Task: estimate the a Pourbaix diagram (r2SCAN, with tabulated energies of ions and oxides) result for VTaB₂ (Cmcm) (pH: 1).
Answer: aqueous decomposition free energy ΔG_pbx at 0.3 V and pH 1 3.28 eV per atom, fraction of non-O, non-H atoms dissolved or released as gas at pH 1 and 0.3 V 75 % and volume of O-bearing solid corrosion products normalized to the volume of material consumed (pH 1, 0.3 V) 1.0